First-principles data

crystal & space group & system & method & remark & result & lab value \\
\hline
Mo$_{2}$ZrSe$_{4}$Te$_{2}$ & Cm & (010) in-plane biaxial strain of +1.5% & r²SCAN+rVV10 & - & electronic DOS in a window of about ±0.2 eV centered on the Fermi energy 0.428 states/eV per atom; elastic strain energy 2.188 meV/atom; ⟨σ$_{∥}$⟩ (tension positive) 1.104 GPa & - \\
Ni$_{2}$Fe$_{3}$Mn$_{2}$ & I4mm & (110) in-plane biaxial strain of -2% & PBEsol & doubtful & cell volume per atom 10.2 Å³/atom & - \\
C$_{5}$H$_{8}$Se$_{3}$ & C2/c & - & r²SCAN+D3(BJ) & - & m$_{e}$* 2.55 mₑ & - \\
C$_{8}$H$_{6}$O$_{4}$ & P$\bar{1}$ & at 1 gigapascals & r²SCAN+D3(BJ) & - & a 6.493 angstrom; cell parameter along the b axis 6.940 angstrom; c-axis length 7.920 angstrom; ρ 1.761 g/cm³; average nearest-neighbour interatomic distance 1.171 angstrom; shortest bond length from C to its first coordination sphere 1.076 angstrom & - \\
Zn$_{4}$NbSc & F$\bar{4}$3m & - & PET-OMat-S (machine-learned potential) & - & minimum optical phonon frequency ω$_{min}$ at the Γ point (imaginary modes negative) 91.20 cm⁻¹ & - \\
AsSb2Te4 & R-3m & - & optB86b-vdW & - & electronic DOS in a window of about ±0.2 eV centered on the Fermi energy 0.530 states/eV per atom & - \\
B2 RuGa & Pm-3m & +0.75% biaxial strain in the (001) plane & PBEsol & - & electronic DOS in a window of about ±0.2 eV centered on the Fermi energy 0.879 states/eV per atom; average Fermi velocity 4.895 10⁵ m/s; elastic strain energy 1.348 meV/atom; ⟨σ$_{∥}$⟩ (tension positive) 2.330 GPa & - \\
Rh2Pt7 & Fmmm & - & PBEsol & - & electronic DOS in a window of about ±0.2 eV centered on the Fermi energy 1.888 states/eV per atom; Voigt–Reuss–Hill shear modulus 90.78 GPa; VRH Young's modulus 246.6 GPa; Poisson's ratio from the Hill-averaged bulk and shear moduli 0.358; longitudinal sound speed in the polycrystalline material 4.562 km s⁻¹; transverse acoustic velocity v$_{T}$ in polycrystalline form 2.145 km s⁻¹ & - \\
Pt$_{2}$Sn$_{2}$TaS$_{10}$ & C2/m & at the lattice parameters of TaSn$_{2}$Pt$_{2}$Se$_{10}$ & r²SCAN+D3(BJ) & - & average nearest-neighbour interatomic distance 2.472 angstrom; average of the 3 shortest interatomic distances from the S site 2.523 angstrom & - \\
Ba2PbTe3 & P-3m1 & - & HSE06 & - & ΔE$_{f}$ -1.50 eV per atom & - \\
Rb2AgTlF6 & C2/m & +2% uniaxial strain along [100], other dimensions held & GLLB-SC & - & calculated E$_{g}$ 3.24 eV & - \\
Zn$_{4}$BeTe$_{5}$ & I$\bar{4}$ & - & PBEsol & - & minimum optical phonon frequency ω$_{min}$ at the Γ point (imaginary modes negative) 64.58 cm⁻¹; direction-averaged optical dielectric constant 8.698; static refractive index n(0) averaged over directions 2.949 & - \\
distrontium nitride (Sr$_{2}$N) & R$\bar{3}$m & - & rev-vdW-DF2 & - & minimum optical phonon frequency ω$_{min}$ at the Γ point (imaginary modes negative) 95.63 cm⁻¹ & - \\
AlGa$_{4}$In$_{3}$N$_{8}$ & Pm & - & B1WC & - & optical absorption threshold at 10 per micron 3.281 eV; reflectivity R(λ = 589 nm) 19.47 %; refractive index at 589 nm 2.574; optical constant k at λ = 589 nm 0.113; refractive index at 193 nm 2.544; optical constant k at λ = 193 nm 1.054 & - \\
C$_{7}$H$_{7}$ClO$_{4}$ & P$\bar{1}$ & (010) in-plane biaxial strain of +1.5% & HSE06+D3 & - & calculated min. direct gap 3.951 eV & - \\
Sn$_{2}$Rh & Fm$\bar{3}$m & - & LDA & - & ΔE$_{f}$ -0.44 eV per atom & - \\
AlB2-type tantalum diboride & P6/mmm & sheared by +3.6% between the [0001] and [11$\bar{2}$0] axes & PBEsol & - & electronic DOS in a window of about ±0.2 eV centered on the Fermi energy 0.323 states/eV per atom; average Fermi velocity 8.804 10⁵ m/s; elastic strain energy 8.565 meV/atom; tangential stress 8.342 GPa & - \\
MoVSi & Pnma & at the lattice parameters of HfMoSi & HLE17 & - & electronic DOS in a window of about ±0.4 eV centered on the Fermi energy 1.016 states/eV per atom & - \\
ZnCoTi$_{2}$ & P4/mmm & - & vdW-DF & - & calculated E$_{g}$ 0.00 eV & - \\
C$_{9}$H$_{3}$BCl$_{4}$F$_{2}$N$_{2}$ & P$\bar{1}$ & at 3 gigapascals & HSE06+D3(BJ) & - & cell volume per atom 11.7 Å³/atom & C9H3BCl4F2N2 (P-1) at ambient pressure: volume = 13.74 Å³/atom (90 K, diffraction) \\
K2H4FeS2O10 & P-1 & - & r2SCAN & - & cell volume per atom 11.6 Å³/atom & - \\
SnAgCa$_{4}$N$_{2}$ & Amm2 & ε_[001] = +2.4%, uniaxial & PET-OMAD-S (machine-learned potential) & - & elastic strain energy 2.269 meV/atom; σ (uniaxial, tension positive) 1.402 GPa & - \\
InSc$_{2}$Te & R$\bar{3}$m & - & HSE06 & - & calculated E$_{g}$ 0.00 eV & - \\
Y2TeS & P63/mmc & - & AM05 & - & electronic DOS in a window of about ±0.2 eV centered on the Fermi energy 0.285 states/eV per atom & - \\
AsSeBr & P3m1 & - & rev-vdW-DF2 & - & hole conductivity effective mass (directional harmonic mean) 0.673 mₑ; Voigt–Reuss–Hill shear modulus 16.99 GPa; VRH Young's modulus 42.64 GPa; elastic tensor component C$_{11}$ 80.16 GPa; elastic tensor component C$_{12}$ 23.28 GPa & - \\
W$_{3}$CrTa$_{4}$N$_{4}$ & I4mm & - & HSE06 & - & cell volume per atom 12.0 Å³/atom & - \\
Pt$_{3}$Mo & Pm$\bar{3}$m & (001) in-plane biaxial strain of -0.75% & HSE06 & - & magnetization M 0.56 μ_B/atom & - \\
CsPbCO$_{3}$H & P$\bar{6}$m2 & at 3 gigapascals & LDA & - & hole conductivity effective mass (directional harmonic mean) 0.073 mₑ & - \\
RuCo6Ag3 & P3m1 & - & TM & - & electronic DOS in a window of about ±0.2 eV centered on the Fermi energy 0.723 states/eV per atom; spin polarization P close to the Fermi level -34.24 %; max. atomic spin moment m$_{s}$ 1.785 μB & - \\
Pt$_{3}$OsY$_{2}$Si$_{4}$ & P$\bar{4}$m2 & - & r²SCAN+rVV10 & - & cell volume per atom 16.8 Å³/atom & - \\
C$_{20}$H$_{17}$N$_{3}$O$_{3}$ & P1 & at 2 gigapascals & HSE06+D3 & - & a 5.218 angstrom; cell parameter along the b axis 8.760 angstrom; c-axis length 9.118 angstrom; ρ 1.546 g/cm³; average nearest-neighbour interatomic distance 1.135 angstrom; shortest bond length from H to its first coordination sphere 1.051 angstrom & C20H17N3O3 (P1): a = 5.707, b = 8.886, c = 9.503 Å (single crystal, 293 K, single-crystal X-ray diffraction, on the paper's own axes) \\
germanium(IV) selenide (GeSe$_{2}$) & I$\bar{4}$2d & (001) in-plane biaxial strain of +2.4% & rVV10 & doubtful: it relaxed to a cell whose proportions differ from the given one's by over 8% & cell volume per atom 28.3 Å³/atom & - \\